| formula | symmetry | case | experimental value | method | V/N [Å^3/atom] |
|---|---|---|---|---|---|
| InZrMg | P4/nmm | - | - | DFT-HSE06 | 22.8 |
| SnPbTeSe | Pmm2 | - | - | DFT-PBEsol | 30.1 |
| Nb$_{2}$CSe$_{2}$ | R$\bar{3}$m | - | - | r2SCAN+D3(BJ) | 17.3 |
| FeCo3Ni3 | I4mm | - | - | DFT-PBEsol | 10.5 |
| CaIrGeSn | Cmc2$_{1}$ | at 2 GPa | - | DFT-r2SCAN | 20.1 |
| Al$_{6}$N$_{3}$P$_{2}$As | Pmm2 | at 8 GPa | - | DFT-PBEsol | 11.8 |
| GaNi$_{2}$W | P4/mmm | - | - | DFT-r2SCAN | 12.5 |
| Co$_{2}$N | Pnnm | - | volume = 9.52 Å³/atom (diffraction) | MACE-MPA-0 (machine-learned potential) | 9.1 |
| C12H8O2S | C2/c | at 1.5 GPa | C12H8O2S (C2/c) at ambient pressure: volume = 10.61 Å³/atom (173 K, diffraction) | PET-OMat-S+D3(BJ) (machine-learned potential) | 9.3 |
| RbTe | Pbam | +0.8% uniaxial strain along [100] | - | DFT-PBEsol | 38.1 |
| C$_{8}$H$_{2}$Br$_{4}$O$_{4}$ | C2/m | - | volume = 16.09 Å³/atom (293 K, diffraction) | SevenNet-0+D3(BJ) (machine-learned potential) | 17.3 |
| Hf3ZrS8 | R-3m | +1.2% uniaxial strain along [1-100] | - | rev-vdW-DF2 | 22.8 |
| ZnHg$_{2}$Mg$_{2}$Te$_{5}$ | I$\bar{4}$m2 | +2% biaxial strain in the (001) plane | - | DFT-r2SCAN | 33.8 |
| BeSe$_{2}$ | Pnnm | - | - | GFN1-xTB (tight binding) | 17.2 |
| tetragonal SiS$_{2}$ | I$\bar{4}$2d | at 6 GPa | SiS2 (I-42d) at ambient pressure: volume = 21.34 Å³/atom (diffraction) | DFT-r2SCAN | 19.2 |
| Co$_{5}$Ta$_{4}$P$_{5}$ | I$\bar{4}$ | at 4 GPa | - | PET-OMat-S (machine-learned potential) | 14.6 |
| Al$_{3}$Ga$_{5}$N$_{4}$Sb$_{4}$ | R3m | - | - | SevenNet-0 (machine-learned potential) | 18.2 |
| PtAs2O2 | R-3m | - | - | vdW-DF3-opt2 | 16.4 |
| Sn$_{2}$Rh | Fm$\bar{3}$m | - | Sn2Rh (I4/mcm): volume = 19.37 Å³/atom (diffraction) | PET-OMat-S (machine-learned potential) | 22.0 |
| Cu$_{2}$SrGeSb$_{2}$ | P$\bar{3}$m1 | -1% biaxial strain in the (0001) plane | - | DFT-PBEsol | 21.7 |
| InLa$_{2}$O$_{2}$ | I4/mmm | - | - | DFT-r2SCAN | 24.5 |
| TiS | P6$_{3}$/mmc | - | volume = 15.18 Å³/atom (diffraction) | DFT-r2SCAN | 14.8 |
| Ta$_{2}$Sn$_{2}$PtS$_{10}$ | P$\bar{3}$m1 | - | - | r2SCAN+D3(BJ) | 20.7 |
| InSeBr | P6$_{3}$mc | - | - | r2SCAN+D4 | 28.7 |
| In5N2As2Sb | R3m | -2% uniaxial strain along [0001] | - | DFT-PBEsol | 23.5 |
| TlY$_{3}$ | Pm$\bar{3}$m | -1.5% biaxial strain in the (111) plane | - | DFT-HSE06 | 28.5 |
| Ir2AuCu21 | P2/m | - | - | PET-OMat-S (machine-learned potential) | 12.4 |
| Mo2In2C | P63/mmc | - | - | MACE-MPA-0 (machine-learned potential) | 16.5 |
| Au$_{5}$Ta | P4/mmm | -0.75% uniaxial strain along [100] | - | EAM (force field) | 17.3 |
| Al$_{5}$GaPBi$_{2}$Sb$_{3}$ | Cm | - | - | SevenNet-0 (machine-learned potential) | 29.4 |
| Al$_{2}$Sc$_{3}$Y$_{3}$N$_{8}$ | R3m | +0.75% uniaxial strain along [1-100] | - | DFT-HSE06 | 11.8 |
| InAgIrMg | P4$_{2}$/mmc | - | - | MACE-MPA-0 (machine-learned potential) | 17.4 |